HSE06 gives Mo7CrRb8Sb8O48 (Cm) a calculated band-gap energy of 2.55 eV.
HSE06 with spin-orbit coupling predicts that ReSeS (P-1) has a calculated band-gap energy of 1.47 eV. In experiments on ReSeS (alloy, P-1), the optical gap is 1.39 eV (exciton peak in optical absorption).
HSE06 gives KCdCl3 (Pnma) a calculated band-gap energy of 5.07 eV.
HSE06 gives Sn6InCd6Ag14GdTe14Se14 (P1) a calculated band-gap energy of 0.47 eV.